Calculated properties

1. monoclinic Mg3In3Si2 (Pm): PET-MAD-S 1.6 (machine-learned potential) volume 22.3 Å³ per atom
2. hexagonal magnesium sulphide (MgS) (P63mc): DFT (PBE) volume 23.1 Å³ per atom; vs measured: MgS (Fm-3m): volume 17.61 Å³/atom (diffraction)
3. trigonal LaYGa2O6 (P-3m1): SevenNet-0 (machine-learned potential) volume 13.6 Å³ per atom
4. Sc4IrCuAl2 (R-3m), -0.5% biaxial strain in the (0001) plane: DFT (PBE) volume 18.1 Å³ per atom